First-principles data

Compound	Symmetry	Method	Result	measured
trigonal MgPb₃Sn₂Te₆	P3m1	r²SCAN	conduction-band effective mass 0.15 m_e	-
monoclinic SiO₂	C2/m	DFT-LDA	calculated Eg^dir 5.722 eV	SiO2 (P42/mnm): optical gap = 8.75 eV (single crystal, 290 K, optical absorption threshold)